Calculated properties

* Pt3Ho5 (P63/mcm, No. 193): r2SCAN meta-GGA formation enthalpy -1.1 eV atom⁻¹
* In2AsP (Pna21, No. 33): r2SCAN meta-GGA formation enthalpy -0.4 eV atom⁻¹
* Ti8Hg4Mg8O11 (R-3m, No. 166): r2SCAN meta-GGA formation enthalpy -2.1 eV atom⁻¹
* IrNiGe2 (P21/m, No. 11): r2SCAN+rVV10 formation enthalpy -0.3 eV atom⁻¹
* GaN (P6cc, No. 184): HSE06 hybrid DFT formation enthalpy -0.4 eV atom⁻¹ [experiment: GaN (P63mc): formation enthalpy = -130 kJ/mol (a quantity whose measured values have been debated)]
* ZnNi12O16H10F4 (Cm, No. 8): r2SCAN+U formation enthalpy -1.4 eV atom⁻¹
* LiVO4H2 (P21, No. 4): r2SCAN+rVV10 formation enthalpy -1.9 eV atom⁻¹
* Ga12SbAs2P9 (P31m, No. 157): r2SCAN+rVV10 formation enthalpy -0.4 eV atom⁻¹